Calculated properties

compound & symmetry & case & theory & cell volume per atom [Å3/atom] & measured \\
\hline
monoclinic Ni$_3$PtGeSi$_3$ & No. 6 & ε$_{biax}$ = +3% in the (010) plane & GGA-PBEsol & 13.2 & - \\
cubic WZn$_4$O$_7$ & No. 216 & ε$_{biax}$ = -1% in the (111) plane & DFT-LDA & 12.2 & - \\
hexagonal ZrMoN$_2$ & No. 194 & - & GGA-PBE & 11.1 & - \\
β-Ga2Se3 & Cc & -0.75% biaxial strain in the (001) plane & PET-MAD-S 1.6 (machine-learned potential) & 24.9 & unstrained Ga2Se3 (Cc): volume 24.56 Å³/atom (diffraction) \\
AlB2As3 & P-3m1 & at 1.5 GPa & PBE+D3(BJ) & 15.8 & - \\
cubic MoLiRb$_2$F$_6$ & No. 225 & - & CHGNet 0.3.0+D3(BJ) (machine-learned potential) & 15.2 & - \\
monoclinic Nb$_2$HfCN$_2$ & No. 5 & - & PET-OMat-S (machine-learned potential) & 11.5 & - \\
HfSi2C3 & P3m1 & - & GGA-PBEsol & 12.1 & - \\
orthorhombic PtTiSi$_2$ & No. 31 & - & GGA-PBE & 14.6 & - \\
K2NiF4-type barium orthostannate & - & ε$_{biax}$ = -2.4% in the (001) plane & rigid-ion Morse (force field) & 15.8 & unstrained Ba2SnO4 (I4/mmm): volume 16.17 Å³/atom (diffraction) \\
orthorhombic Bi$_2$Ag$_2$SO$_3$ & No. 44 & - & MACE-MPA-0+D3(BJ) (machine-learned potential) & 18.1 & - \\
CsCl-type MgAu & - & - & DFT-LDA & 16.8 & volume 17.31 Å³/atom (diffraction) \\